Computed values

DD-r²SCANH with spin-orbit coupling gives scheelite-type silver pertechnetate a difference between the lowest direct and fundamental band gaps (E_dir − E_g) in DD-r2SCANH of 0.17 eV.

optB86b-vdW gives rhombohedral GaAlPSe [R3m] a crystallographic density D_x of 3.77 g cm⁻³.

HSE06 gives orthorhombic Ba2O(CO3) [Fmm2] a calculated direct band gap of 4.05 eV.

Our DFT code (PBE-D3) predicts that HF with trifluoroacetic acid, 250 °C, 20000 Pa (remark: the pressure is the additive's, beside 1,000 Pa of HF) has a helper's saddle-point energy on nitride of -0.64 eV, a ratio of additive-assisted to total nitride etch rate of 0.97, a transition-state energy E_TS for the additive-assisted reaction on oxide of 0.03 eV, a decimal logarithm of the rate of nitride etching in nm per minute of 0.91 and a log₁₀(selectivity for nitride) of 4.37.

r²SCAN gives Ir2TiSn [Fm-3m] a maximum local magnetic moment of 0.70 μB, a saturation magnetisation μ_0M_s of 0.36 T, an absolute spin polarisation at the Fermi level of 87 % and a ferromagnetic stabilization energy relative to the lowest competing magnetic order of 35.3 meV per magnetic atom.

r²SCAN gives hexagonal nickel(II) selenide [P6_3/mmc] a net magnetic moment μ of 0.00 μ_B/atom.

r²SCAN+D4 gives the (111) surface of LaSBr [P21/c] a surface energy γ of 0.48 J m⁻².

PBEsol predicts that Tb2W2Ge2C [C2/m] has an atomic volume of 17.8 Å3/atom.

r²SCAN gives the (11-20) surface of CuSe [P-6m2] a vacuum work function of 5.34 eV.

PBE gives cubic Au2HfIn [Fm-3m] a formation energy of -0.39 eV/atom.

HSE06 predicts that BaSbO3 [Fm-3m] has a calculated direct band gap of 2.68 eV. When it is measured, the smallest direct gap is 2.54 eV (breathing-distorted cubic perovskite, powder, 300 K, diffuse reflectance spectroscopy).

PBEsol, at the excited state's structure gives hexagonal SrYSi4N7 [P6_3mc] a depth of the Ce³⁺ 5d level below the conduction band minimum of 0.33 eV.

r²SCAN gives orthorhombic RuSb [Pnma] a calculated VBM–CBM gap of 0.00 eV. Experiment gives it a band gap of 0 eV (a metal, no gap).

r²SCAN+rVV10 predicts that orthorhombic YBiCl6 [Amm2] has an atomic volume of 24.3 Å3/atom.

PBE predicts that CaAu [Pnma] has an atomic volume of 25.8 Å3/atom.

Our DFT code (r²SCAN) gives boron-doped 4H-SiC with a doping concentration of 10^18.5 cm⁻³, grown at 1500 °C, an anion share of 1 and a hydrogen pressure of 10^0 bar (remark: hydrogen from H2 or its compound with the anion, whichever gives it the lower chemical potential) a log₁₀ of the free-hole density n_h in cm⁻³ of 17.79, an E_A − E_V of 0.165 eV, a log10 of the compensating charge concentration in cm⁻³ of 12.98 and a supersaturation of the dopant of -0.176 eV.

PBEsol predicts that tetragonal BaLaCuO4 [I4mm] has a maximum local magnetic moment of 0.36 μB, a saturation magnetisation μ_0M_s of 0.00 T, an absolute spin polarisation at the Fermi level of 0.0 % and a ferromagnetic stabilization energy relative to the lowest competing magnetic order of -20 meV per magnetic atom.

VASP (PBE, k-mesh) predicts that NV⁻ (diamond host, strain (0, 0, +1.5)%) has a zero-phonon transition energy of 1.797 eV, a HR factor S of 2.34, an inverse radiative decay rate of 32.6 ns and a linear Stark dipole along the z axis of 2.44 D.

r²SCAN predicts that orthorhombic ZrPtAu [Pnma] has a net magnetic moment μ of 0.00 μ_B/atom.

r²SCAN+rVV10 predicts that KGeSiH [P3m1] has a formation energy of -0.20 eV/atom.

r²SCAN predicts that the (10-14) surface of KBi2Te4 [R-3m] has a surface energy γ of 0.03 J m⁻².

r²SCAN gives YSb2O4Cl [P4/mmm] an atomic volume of 15.6 Å3/atom.

PBE segregation energy in McLean's isotherm predicts that Cu–0.16% Zr with a grain size of 80 nm and Σ5(310) grain boundaries has a solute concentration in the grain interior of 0.017 at%.

VASP (PBEsol with hybrid band edges) gives GaAs, doped with 10^19.9 cm⁻³ Zn, grown at 1000 °C with anion share 0.65 a log₁₀ of the free-hole density n_h in cm⁻³ of 19.89, an E_A − E_V of 0.0223 eV, a decimal logarithm of the solubility in atoms per cubic centimetre of 20.52 and a supersaturation of the dopant of -0.260 eV.